Calculated properties

compound  space group  system  theory  volume [Å³/atom]  observed
rhombohedral ordered PbS₀.₅Se₀.₅  R-3m, rhombohedral  (0001) plane strained biaxially by -0.75%  PET-MAD-S 1.6 (machine-learned potential)  28.0  -
orthorhombic BaI2  Pnma  +3% biaxial strain in the (001) plane  MACE-MPA-0 (machine-learned potential)  45.9  unstrained BaI2 (Pnma): volume = 42.18 Å³/atom (diffraction)
orthorhombic ordered W₀.₅Mo₀.₅  Pmm2, orthorhombic  -2.4% [010] uniaxial strain  PET-OMAD-S (machine-learned potential)  15.4  -
cubic tungsten trisulfide  Pm-3m, cubic  (111) plane strained biaxially by +2.4%  optB88-vdW  26.2  -
Zn2AsI  R3m  -1% biaxial strain in the (0001) plane  DFT-PBEsol  26.4  -
monoclinic Ga₂AlN₃  Cm, monoclinic  -  MACE-MPA-0 (machine-learned potential)  11.3  -
tetragonal BaMnSb₂  I4/mmm, tetragonal  +0.75% [110] uniaxial strain  DFT (r2SCAN)  31.1  unstrained BaMnSb2 (I4/mmm): volume = 31.22 Å³/atom (diffraction)
monoclinic Sr₂SiN₂Cl₂  C2/m, monoclinic  -  DFT-PBE  23.2  -
orthorhombic Mg₃Cd₃Zn₂O₈  Pmm2, orthorhombic  (001) plane strained biaxially by +1.5%  DFT (r2SCAN)  11.1  -
monoclinic TiSi₂O₆  C2, monoclinic  (001) plane strained biaxially by -0.75%  DFT-PBE  15.2  -
CuPt-ordered In2PAs  R3m  -  DFT (r2SCAN)  27.1  -
trigonal titanium disulfide  P-3m1, trigonal  (0001) plane strained biaxially by -1.5%  DFT (LDA)  16.9  unstrained TiS2 (P-3m1): volume = 18.96 Å³/atom (diffraction)
tetragonal perovskite SrTaNO₂  -  -  DFT-PBEsol  12.8  -
rhombohedral BST50  R3m, rhombohedral  (0001) plane strained biaxially by -1%  DFT-PBEsol  12.2  -
orthorhombic ordered NbAs₀.₅P₀.₅  Imm2, orthorhombic  -  AM05  16.4  -
monoclinic In₂GaAlS₅O  Cm, monoclinic  -1.2% [010] uniaxial strain  DFT-PBEsol  18.8  -